Computed values

Ga2PSb (R3m); optB88-vdW; volume per atom: 25 Å³ per atom
HgCd2SeTe2 (Imm2, No. 44); r2SCAN-L; volume per atom: 34 Å³ per atom
HfRb2I6 (R-3, No. 148); PET-OMat-S+D3(BJ) (machine-learned potential); volume per atom: 42 Å³ per atom
CdHg3Se3Te (Cm); r2SCANh; volume per atom: 31 Å³ per atom
Ga3Fe2Ti3 (P-62m, No. 189); HSEsol; volume per atom: 14 Å³ per atom
ZnCaGe (P63/mmc, No. 194); GAM (remark: doubtful: it relaxed to a cell whose proportions differ from the given one's by over 8%); volume per atom: 22 Å³ per atom
ScIn2AlN4 (Pmm2); MS-PBEl; volume per atom: 12 Å³ per atom
Ba2OsO6 (P-3m1); r2SCAN; volume per atom: 14 Å³ per atom
La2Y2PSbBi2 (P2/m), +2.4% biaxial strain in the (100) plane; HSE06; volume per atom: 32 Å³ per atom
ScKS2 (R-3m, No. 166); r2SCAN; volume per atom: 23 Å³ per atom; vs expt.: volume = 22.76 Å³/atom (292 K, diffraction)
RuIrLa4Ca4 (I4/mmm, No. 139); r2SCAN; volume per atom: 37 Å³ per atom
In2PdPtTi2 (P-6m2, No. 187); rSCAN; volume per atom: 17 Å³ per atom